We ran WC on LiAg2Sb [#225] and found that its density of states within about 0.2 eV of the Fermi level is 0.120 states/eV per atom.
When HfRh3 [#221] (10 GPa) is calculated with LDA, the density of states within about 0.2 eV of the Fermi level is 0.811 states/eV per atom and the mean Fermi velocity is 4.623 10⁵ m/s.
In the lab, Ba5In4S7Te4 (Imm2) shows a volume of 31.43 Å³/atom (293 K, diffraction). When Ba5In4S7Te4 [Imm2] is calculated with MACE-MPA-0+D3(BJ) (machine-learned potential), the volume is 31.5 Å³ per atom.
When GeSi3 [#8] is calculated with vdW-DF-cx, the computed band gap is 0.30 eV.
Experiment gives unstrained AlN (P63mc) a band gap of 6.1 eV (direct). We ran SCAN on wurtzite aluminum nitride [#186] (in the GaN lattice) and found that its computed smallest direct gap is 3.888 eV.
When unstrained BN (h-BN, P63/mmc) is measured, the band gap is 5.9 eV (approximate). When BN (boron nitride) [#42] (-1.2% axial strain in the [100] direction) is calculated with LDA, the computed band gap is 3.30 eV.
We ran GLLB-SC on a 2D slab of In2Ga2SeSTe2 and found that its computed band gap is 2.61 eV.
When Y2Sc3N5 [#166] is calculated with PBEsol, the lattice constant a is 3.275 Å, the lattice constant c is 40.08 Å, the density is 5.120 g/cm³, the mean distance to the nearest neighbour is 2.298 Å, the shortest distance from N to its first shell of neighbours is 2.277 Å and the longest distance from N to its first shell of neighbours is 2.372 Å.
Measurements on unstrained NaBa3N (hexagonal antiperovskite, P63/mmc) find a = 8.441, c = 6.982 Å. When hexagonal antiperovskite NaBa3N ((10-10) in-plane biaxial strain of -2%) is calculated with PBEsol, the lattice constant c is 6.721 Å, the density is 3.685 g/cm³, the mean distance to the nearest neighbour is 2.971 Å, the shortest distance from Ba to its first shell of neighbours is 2.682 Å, the longest distance from Ba to its first shell of neighbours is 2.693 Å and the strain normal to the (10-10) plane is 1.586 %.
When TaMoSTe3 [#156] is calculated with LDA, the density of states within about 0.2 eV of the Fermi level is 0.600 states/eV per atom.
When PtPdSi2 [P21/m] (+2.4% uniaxial strain along [001]) is calculated with PBEsol, the density of states within about 0.2 eV of the Fermi level is 0.279 states/eV per atom, the energy relative to the unstrained cell is 4.245 meV/atom and the uniaxial stress, positive in tension is 3.688 GPa.
When CrTi6C4Nb [#187] is calculated with PBE, the density of states within about 0.4 eV of the Fermi level is 0.588 states/eV per atom, the spin polarisation near the Fermi level is 3.50 % and the largest spin moment on one atom is 2.452 μB.
As measured, unstrained NiF2 (P42/mnm) has a band gap of 9.0 eV. When rutile-type nickel fluoride ((001) in-plane biaxial strain of -1.6%) is calculated with HSE06, the computed band gap is 6.01 eV.
When LiScSe2 [#74] is calculated with rSCAN, the electron effective mass is 0.44 electron masses.
We ran PW91 on ZrTa2NbN4 [#65] (3 GPa) and found that its density of states within about 0.2 eV of the Fermi level is 0.383 states/eV per atom.
We ran PBEsol on Ti2AlCu [#99] (remark: without LO-TO splitting) and found that its highest zone-center phonon is 295 cm⁻¹.
As measured, MoP (P-6m2) at ambient pressure has a volume of 14.35 Å³/atom (diffraction). When MoP (molybdenum phosphide) [#187] (2.5 GPa) is calculated with PBE, the volume is 14.3 Å³ per atom.
We ran PBEsol on Ga8As7P [#156] and found that its lowest optical phonon at the zone centre (negative if imaginary) is 30.33 cm⁻¹.
When NbRu2Al [#123] ([110], [001] shear strain component = +2.25%) is calculated with LDA, the mean distance to the nearest neighbour is 2.599 Å, the shortest distance from Al to its first shell of neighbours is 2.588 Å and the longest distance from Al to its first shell of neighbours is 2.642 Å.
Experiment gives Si0.5Ge0.5 (diamond-type random alloy, Fd-3m) a highest zone-centre phonon of 490 cm⁻¹ (film, 300 K, Raman scattering). We ran SCAN on zinc-blende SiGe [#216] (remark: without LO-TO splitting) and found that its highest zone-center phonon is 419 cm⁻¹.
In the lab, unstrained SiC (phase not stated) shows an electron mass of 0.6 m_e. When 24R-SiC [R3m] (-3% biaxial strain in the (0001) plane) is calculated with GFN1-xTB (tight binding), the electron effective mass is 0.58 electron masses.
We ran PBE on GeC7 [#215] (under biaxial strain of +1% in the (001) plane, other dimensions fixed) and found that its mean distance to the nearest neighbour is 1.666 Å, its shortest distance from Ge to its first shell of neighbours is 1.835 Å and its longest distance from Ge to its first shell of neighbours is 1.835 Å.
Experiment gives TiNi3 (P63/mmc) a volume of 11.67 Å³/atom (diffraction). We ran SevenNet-0 (machine-learned potential) on L12 TiNi3 [Pm-3m] and found that its volume is 11.7 Å³ per atom.
When Ga4P2SbAs [#8] ((001) in-plane biaxial strain of +1.2%) is calculated with GFN1-xTB (tight binding), the energy relative to the unstrained cell is 2.280 meV/atom and the mean in-plane stress, positive in tension is 1.234 GPa.
We ran r2SCAN on BaCr2F8 [#97] and found that its magnetic moment is 0.55 μB per atom.
When W2S3Se [P3m1] is calculated with GW (G0W0@LDA) (remark: doubtful), the computed band gap is 1.30 eV.
We ran PBEsol on BP [F-43m] (on the lattice of BAs) and found that its mean distance to the nearest neighbour is 2.070 Å and its mean distance from the P site to its 4 nearest neighbours is 2.070 Å.
In the lab, Si (Fd-3m) at ambient pressure shows a volume of 20.02 Å³/atom (298 K, diffraction). When diamond cubic Si [Fd-3m] (at 1.5 GPa) is calculated with PBE, the volume is 20.1 Å³ per atom.
When Li2GeWSe6 [#146] is calculated with PBEsol, the formation energy is -0.45 eV per atom.
When W2Re2S3Se5 [P3m1] is calculated with PBE+D3(BJ), the formation energy is -0.45 eV per atom.
When Ta2CS [#166] is calculated with PET-OMAD-S (machine-learned potential), the lowest optical phonon at the zone centre (negative if imaginary) is 141.6 cm⁻¹.
When NbMo3 [Cmmm] (-2% uniaxial strain along [010]) is calculated with r2SCAN, the density of states within about 0.2 eV of the Fermi level is 0.483 states/eV per atom, the mean Fermi velocity is 7.372 10⁵ m/s, the energy relative to the unstrained cell is 5.676 meV/atom and the uniaxial stress, positive in tension is -5.640 GPa.